B3LYP predicts that matlockite-type strontium chlorofluoride [P4/nmm] has an a-axis lattice constant of 4.181 angstrom and a cell length c of 7.092 angstrom. Experiment gives SrClF (P4/nmm) a = 4.129 Å (PbFCl type).
PBE+D3 gives B20 manganese monosilicide [P2₁3] an a-axis lattice constant of 4.472 angstrom. Experiment gives it a = 4.56 Å (cubic).
rVV10 predicts that O'3-sodium nickel oxide has an a-axis lattice constant of 5.462 angstrom, a b of 2.880 angstrom, a cell length c of 5.585 angstrom and a ∠(a, c) of 111.26 °. In experiments on NaNiO2 (C2/m), a = 5.321, b = 2.844, c = 5.582 Å (powder diffraction, on the paper's own axes).
r2SCAN predicts that ThCr2Si2-type Pd₂BaAs₂ has an a-axis lattice constant of 4.500 angstrom and a cell length c of 10.506 angstrom. Experiment gives it a = 4.489, c = 10.322 Å (ThCr2Si2-type tetragonal, single crystal, 300 K, powder X-ray diffraction).
PBE0 gives AlNb₄C₃ [P6₃/mmc] an a-axis lattice constant of 3.126 angstrom and a cell length c of 24.116 angstrom. When it is measured, a = 3.13, c = 24.121 Å (powder, X-ray diffraction).
HSE06+D3 predicts that schreibersite (triiron phosphide) has an a-axis lattice constant of 9.109 angstrom and a cell length c of 4.449 angstrom. In the lab, it shows a = 9.09, c = 4.446 Å (Fe3P type).
PBE predicts that monoclinic bismuth manganite [C2/c] has an a-axis lattice constant of 9.638 angstrom, a b of 5.614 angstrom, a cell length c of 9.784 angstrom and a ∠(a, c) of 109.23 °. Experimentally, BiMnO3 (C2/c) has a = 9.552, b = 5.627, c = 9.878 Å (single crystal, 300 K, single-crystal X-ray diffraction, on the paper's own axes).
revPBE gives Pb₂V₂O₁₁Se₂ [P1̄] an a-axis lattice constant of 7.156 angstrom, a b of 7.435 angstrom, a cell length c of 10.442 angstrom, an angle between the b and c axes of 98.50 °, a ∠(a, c) of 93.72 ° and an interaxial angle gamma of 95.78 °.
HSE06 predicts that Zn₂MoO₇Se [P2₁] has an a-axis lattice constant of 5.148 angstrom, a b of 8.523 angstrom, a cell length c of 7.344 angstrom and a ∠(a, c) of 99.25 °.
r2SCAN predicts that CdI2-type titanium dichloride has an a-axis lattice constant of 3.612 angstrom and a cell length c of 6.143 angstrom. Experimentally, it has a = 3.561, c = 5.875 Å.
r2SCAN gives Sb5O7I [P21/c] an a-axis lattice constant of 6.866 angstrom, a b of 12.939 angstrom, a cell length c of 13.671 angstrom and a ∠(a, c) of 121.11 °.
PBE gives SrNa₂GeS₄ [R3c] an a-axis lattice constant of 23.900 angstrom and a cell length c of 7.017 angstrom. As measured, SrNa2GeS4 (R3c) has a = 23.543, c = 6.946 Å (296 K, diffraction).
r2SCAN+rVV10 gives Os₂Si₃ (osmium sesquisilicide) [Pbcn] an a-axis lattice constant of 11.164 angstrom, a b of 8.952 angstrom and a cell length c of 5.581 angstrom. When Os2Si3 (Pbcn) is measured, a = 11.094, b = 8.927, c = 5.551 Å (diffraction, on the paper's own axes).
rev-vdW-DF2 predicts that c-Zr3N4 [I-43d] has an a-axis lattice constant of 6.748 angstrom. As measured, it has a = 6.74 Å (cubic (c-Zr3N4)).
BLYP gives Pd₂EuSi₂ [I4/mmm] an a-axis lattice constant of 4.370 angstrom and a cell length c of 10.019 angstrom. In the lab, it shows a = 4.24, c = 9.863 Å (300 K, powder X-ray diffraction).
PBEsol gives BiCdO2Cl [P21/m] an a-axis lattice constant of 6.062 angstrom, a b of 4.165 angstrom, a cell length c of 7.531 angstrom and a ∠(a, c) of 99.70 °. When it is measured, a = 7.588, b = 4.14, c = 6.059 Å (293 K, powder X-ray diffraction, on the paper's own axes).